Calculated properties

[DFT (LDA)] marcasite FeTe2 [Pnnm], (001) surface, 11.5 Å film (remark: doubtful): density of states within about 0.2 eV of the Fermi level = 0.806 states/eV per atom
[DFT-PBEsol] CuGa2 (110) [#225], film thickness 10.2 Å: surface energy = 1.07 J/m2
[DFT-PBEsol] Al2CS (11-20) [#160], film thickness 6.9 Å: surface energy = 1.31 J/m2
[DFT (LDA)] CGe3 [#160], Sb incorporated on the Ge sublattice (Sb_Ge) (next to 3 C), 1 in every 21 substituted: substitution energy = 0.58 eV
[DFT-PBE] FeNiB [Amm2], Cu substituting for Ni (site 2 of 3), 1 in 8: lattice constant a = 4.231 Å, lattice constant b = 7.135 Å, lattice constant c = 7.122 Å, mean distance from the doped site to its 15 nearest neighbours = 2.496 Å, change in volume per atom = 0.547 %
[DFT-PBEsol] NiRu (110) [#123], film thickness 5.4 Å: density of states within about 0.2 eV of the Fermi level = 1.618 states/eV per atom
[HSE06@PBE] GeSiO4 [C2221]: calculated band gap = 6.14 eV
[PET-OMAD-S (machine-learned potential)] Al3AsBi3In (010) [#8], film thickness 6.6 Å: surface energy = 0.41 J/m2
[DFT-r2SCAN] rutile O2Sn (110), film thickness 10.1 Å: electron affinity = 6.44 eV; vs measured: O2Sn (P42/mnm): electron affinity 4.8 eV
[rev-vdW-DF2] AlAs2Ga3PSb [#8]: mean electron effective mass = 0.07 m_e
[DFT-PBEsol] PtNiZn2 [Pmmm]: bulk modulus = 186 GPa
[PET-OMAD-S+D3(BJ) (machine-learned potential)] Al2In3N7Sc2 [#160]: shear modulus (Hill average) = 124.5 GPa, Young's modulus (Hill average) = 312.9 GPa, elastic constant C11 = 392.2 GPa, elastic constant C12 = 139.3 GPa, elastic constant C13 = 108.9 GPa, elastic constant C33 = 429.6 GPa
[DFT-PBEsol] LiMgSn [#216]: volume = 21.3 Å³/atom
[MACE-MPA-0+D3(BJ) (machine-learned potential)] ScInO3 [R-3], (0001) surface, 19.2 Å film: surface energy = 1.69 J/m2
[DFT (LDA)] P2Zr (010) [#62], film thickness 7.0 Å: work function = 4.67 eV
[DFT (LDA)] CdMg5Se7Zn [#44]: volume = 20.1 Å³/atom
[DFT-r2SCAN] N8Si3Sn3 [#174], Bi incorporated on the Si sublattice (Bi_Si), 1 in every 6 substituted: lattice constant a = 8.385 Å, lattice constant c = 3.233 Å, mean distance from the doped site to its 4 nearest neighbours = 2.158 Å, change in volume per atom = 6.129 %
[MACE-MPA-0+D3(BJ) (machine-learned potential)] Mg2STe2Zn [#156], neutral O in an interstitial position (O_i), 24-site supercell, all Δμ = 0 relative to the elemental phases (remark: doubtful: the cells may differ in a second way, such as a distortion that only some of them made, so their differences needn't come from the stated change): formation energy = -2.61 eV
[DFT-r2SCAN] Li2MgMn3O8 [#166]: largest spin moment on one atom = 2.870 μB; vs measured: Li2MgMn3O8 (cation-ordered cubic spinel, P4332): ordered moment 3 μB (powder, for Mn, 1.8 K, SQUID magnetisation isotherm up to 7 T)
[PET-OMat-S (machine-learned potential)] Ga3In3S2Se4 [#8], isolated sheet, 1-layer slab (remark: doubtful: it includes the strain energy of another functional's geometry): formation energy = -0.54 eV/atom
[DFT (LDA)] S3SeW2 [#10], isolated sheet, 4L (remark: doubtful): ionization energy = 5.08 eV
[DFT-PBE] ilmenite O3SnZn: lattice constant a = 5.378 Å, lattice constant c = 14.29 Å, density = 6.458 g/cm³, mean distance to the nearest neighbour = 2.058 Å, mean distance from Sn to its 6 nearest neighbours = 2.109 Å; vs measured: a = 5.284, c = 14.091 Å (powder, X-ray diffraction)
[DFT-PBEsol] Al2Ga2PAs2Sb [Cm]: mean electron effective mass = 0.09 m_e
[HSE03] InN5Sc4 [#87], Al incorporated on the In sublattice (Al_In), 1 in every 4 substituted: calculated widest gap near the Fermi level = 1.639 eV, calculated gap between filled and empty levels = 1.639 eV